Ir2SiB2 (I4/mmm) by DFT-PBE → volume 11.2 Å³/atom
Cs-Cu-Au compound CsCu3Au6 (Cmmm) by DFT-PBE → volume 23.8 Å³/atom
As2TeSe2 (P2_1/c) by r2SCAN+rVV10 → volume 27.6 Å³/atom
iridium ditelluride (Pnma) by DFT (r2SCAN) → volume 24.5 Å³/atom [measured: IrTe2 (C2): volume = 23.77 Å³/atom (100 K, diffraction)]
BiRa3BO3 (Pmn2_1) by r2SCAN+rVV10 → volume 27.7 Å³/atom
lanthanum nickel germanide (LaNiGe3) (I4mm) by DFT (r2SCAN) → volume 18.8 Å³/atom
BaLuSnS (Cmcm) by DFT (r2SCAN) → volume 28.9 Å³/atom
metaarsenous acid (Cmm2) by DFT (r2SCAN) → volume 12.7 Å³/atom
nickel copper antimonide (Ni7CuSb2) (C2/m) by DFT (r2SCAN) → volume 12.2 Å³/atom
TbNi4Sn (F-43m) by DFT (r2SCAN) → volume 14.3 Å³/atom
Pt7TeO16 (C2/m) by DFT (r2SCAN) → volume 11.1 Å³/atom
rubidium iridium arsenide (RbIr2As2) (I4/mmm) by DFT (r2SCAN) → volume 22.8 Å³/atom
yttrium thorium nitride (Y6Th2N7) (Fm-3m) by r2SCAN+rVV10 → volume 16.5 Å³/atom
Heusler PbPd2Y (Fm-3m) by r2SCAN+rVV10 → volume 19.7 Å³/atom [measured: volume = 19.46 Å³/atom (diffraction)]
copper cadmium iodide (CuCdI3) (R-3m) by optB86b-vdW → volume 32.0 Å³/atom
yttrium nickel antimonide (Y5Ni2Sb) (I4/mcm) by DFT (r2SCAN) → volume 24.4 Å³/atom
hafnium zirconium germanide (HfZrGe2) (P2_1/c) by DFT (r2SCAN) → volume 18.5 Å³/atom
lutetium magnesium hafnium nitride (LuMgHfN3) (Imm2) by DFT (r2SCAN) → volume 11.9 Å³/atom
Y-Pt-Ga compound Y2PtGa (Amm2) by DFT (r2SCAN) → volume 22.8 Å³/atom
lithium titanium sulfide (LiTi2S4) (P3m1) by r2SCAN+rVV10 → volume 17.4 Å³/atom
cesium erbium chloride (Cs3Er2Cl9) (R-3c) by r2SCAN+rVV10 → volume 30.7 Å³/atom
KPa2As3 (P-3m1) by DFT-PBE → volume 28.0 Å³/atom
sodium orthothioborate (C2/c) by DFT (r2SCAN) → volume 20.5 Å³/atom [measured: volume = 20.90 Å³/atom (diffraction)]
ErPt (Cmcm) by DFT (r2SCAN) → volume 21.2 Å³/atom
Ir-Ga-Sn compound Ir5Ga4Sn (P4/mmm) by DFT (r2SCAN) → volume 14.5 Å³/atom
PaOTe (P4/nmm) by DFT (r2SCAN) → volume 23.4 Å³/atom
lanthanum protactinium oxide (LaPaO4) (P4/mmm) by r2SCAN+rVV10 → volume 13.9 Å³/atom
Ta3Ir2Pd7 (C2/m) by DFT (r2SCAN) → volume 15.1 Å³/atom
NpNi2BN (Cmcm) by DFT (r2SCAN) → volume 11.3 Å³/atom
HfIrPd2 (P4/mmm) by DFT (r2SCAN) → volume 15.6 Å³/atom
Lu-Pd-Ag compound Lu2PdAg (Fm-3m) by DFT-PBEsol → volume 20.4 Å³/atom
Tl2BeCl4 (Pnma) by DFT (r2SCAN) → volume 26.6 Å³/atom